Computed values

- CrRh6Ag in P4/mmm: DFT-PBEsol volume per atom 13.6 Å^3/atom
- CoIrMnPb in F-43m, #216: optB88-vdW volume per atom 15.6 Å^3/atom
- C4Cl4S3 in P-1, #2, -1.5% biaxial strain in the (001) plane: r2SCAN+D3(BJ) volume per atom 20.2 Å^3/atom [observed: unstrained C4Cl4S3 (P-1): volume 21.18 Å³/atom (180 K, diffraction)]
- Cs2NbI6 in Fm-3m, +1.2% biaxial strain in the (110) plane: DFT-PBEsol volume per atom 41.3 Å^3/atom
- full-Heusler Pd2SbY: mBEEF volume per atom 19.2 Å^3/atom
- C15H10O2 in P-1, #2: DFT (LDA) volume per atom 8.6 Å^3/atom [observed: volume 9.78 Å³/atom (296 K, diffraction)]
- Hf2OCl5 in I4/mmm: DFT-r2SCAN volume per atom 27.3 Å^3/atom
- Al3CoSi2Y3 in P-62m, #189: DFT-HSE06 volume per atom 18.7 Å^3/atom
- GaIn4Zn3Zr8 in I4/mmm, #139: DFT-PBEsol volume per atom 19.5 Å^3/atom
- N4Ta2VW in P3m1, #156: PET-OMat-S (machine-learned potential) volume per atom 10.2 Å^3/atom
- Cu3K2RbSb2 in R-3m, #166: PET-MAD-S 1.6 (machine-learned potential) volume per atom 28.9 Å^3/atom
- BaCuTe3Y in Cmcm, #63: vdW-DF3-opt1 volume per atom 30.2 Å^3/atom [observed: volume 30.44 Å³/atom (diffraction)]
- MoTi in Pmmn, #59: DFT-PBEsol volume per atom 15.7 Å^3/atom
- C2NiO6Pb in R-3m, #166: SevenNet-l3i5 (machine-learned potential) volume per atom 11.9 Å^3/atom
- Co2Ge3La2PbSi2 in Ima2, #46: MACE-MPA-0 (machine-learned potential) volume per atom 19.6 Å^3/atom
- Cd4Se3Te in Cm, +2.4% biaxial strain in the (100) plane: DFT-r2SCAN volume per atom 31.3 Å^3/atom